Simulation summary

Compound	Symmetry	Case	expt.	Method	Remark	Result
InSiS3	C2/m, monoclinic	-	-	PET-MAD-S 1.6+D3(BJ) (machine-learned potential)	-	G_VRH 16.28 GPa; Young's modulus E in the Hill approximation 42.39 GPa; Voigt-Reuss-Hill Poisson ratio ν_VRH 0.302
SbNO	P32, trigonal	-	-	MS1	-	volume 17.2 A^3/atom
VPd5Zn	P4/mmm, tetragonal	-	-	DFT-LDA	-	formation enthalpy -0.25 eV per atom
TiNb5	C2/m, monoclinic	-	-	HSE06 hybrid DFT	-	formation enthalpy 0.02 eV per atom
TeO3	R-3c	-0.8% uniaxial strain along [0001]	-	G0W0+BSE	-	RI at 589 nm (incl. excitons) 2.070
Pb3SnSe3Te	R3m	-	-	HSEsol	doubtful	electron band mass 0.12 m₀
3R-gallium selenide	-	-	-	HSE06+D3	-	softest optical mode frequency at q = 0 (negative if unstable) 58.96 cm^-1
zirconium monogermanide	Cmcm, orthorhombic	biaxially strained by +1.5% in the (001) plane	-	PET-OMAD-S (machine-learned potential)	without LO-TO splitting	highest-frequency Γ mode without LO–TO splitting 244 cm^-1
Pd3In	Pmm2, orthorhombic	in the Pd3Ag lattice	-	HSEsol+SOC	-	calculated band gap 0.00 eV
ReRhCoSi	F-43m, cubic	in the MnRhCoSi lattice	-	r2SCAN meta-GGA	-	softest optical mode frequency at q = 0 (negative if unstable) 189.8 cm^-1
LiHg2TlTe2Se2	C2, monoclinic	-	-	HSE06 hybrid DFT	-	formation enthalpy -0.46 eV per atom
HfPtNiCu	Pmmm	-	-	HSE03	-	calculated band gap 0.00 eV
rubidium aluminate	I-42d, tetragonal	-	-	DFT-LDA	-	calculated band gap 4.16 eV
HfCuNiAl	F-43m	on the lattice of HfPdNiAl	-	r2SCAN meta-GGA	-	density of states within about 0.2 eV of the Fermi energy 0.438 states/eV per atom; avg. Fermi velocity v_F 4.266 10⁵ m/s; maximum spin magnetic moment on a single atom 0.000 μ_B; direction-averaged Drude plasma frequency 3.839 eV; product of resistivity and electron mean free path, averaged over directions 15.72 10⁻¹⁶ Ω m²
LaCuMnGe2	I-4m2	-	-	PBEsol+SOC	-	density of states within about 0.2 eV of the Fermi energy 0.514 states/eV per atom; maximum spin magnetic moment on a single atom 3.142 μ_B; magnitude of the largest atomic orbital magnetic moment 0.012 μ_B
L21 Co2FeIn	-	-	volume 11.67 Å³/atom (diffraction)	SevenNet-0 (machine-learned potential)	-	volume 13.3 A^3/atom
MoWAl	Fmm2, orthorhombic	-	-	r2SCAN meta-GGA	-	volume 15.5 A^3/atom
CdSnGeZnO4	Pm, monoclinic	under +3% shear between [010] and [001]	-	HSE06 hybrid DFT	-	calculated min. direct gap 2.117 eV; E_strained − E_unstrained 0.713 meV/atom; stress in shear 0.517 GPa
ordered Zr0.5Ti0.5Fe	P4/mmm, tetragonal	-	-	rMS-RPBEl	doubtful	avg. Fermi velocity v_F 3.437 10⁵ m/s
CdZn2Se3	Cc, monoclinic	-	-	GGA-PBEsol	-	volume 24.1 A^3/atom
Na2GeTeO6	R-3, rhombohedral	-	-	r2SCAN meta-GGA	without LO-TO splitting	highest-frequency Γ mode without LO–TO splitting 835 cm^-1
MgZnHg2S4	I-42m, tetragonal	-	-	r2SCAN meta-GGA	-	directionally averaged hole effective mass (harmonic mean) 0.339 m₀
As2OSe2	C2/m	-	-	DFT-LDA	-	directionally averaged hole effective mass (harmonic mean) 0.530 m₀
AuS2Cl	C2221, orthorhombic	-	-	DFT-LDA	doubtful: it includes the strain energy of another functional's geometry	formation enthalpy -0.25 eV per atom